Simulation summary

According to PBE, WC-type VN [P-6m2] has an atomic volume of 9 Å³ per atom. In experiments on VN (Fm-3m), the volume is 8.77 Å³/atom (diffraction).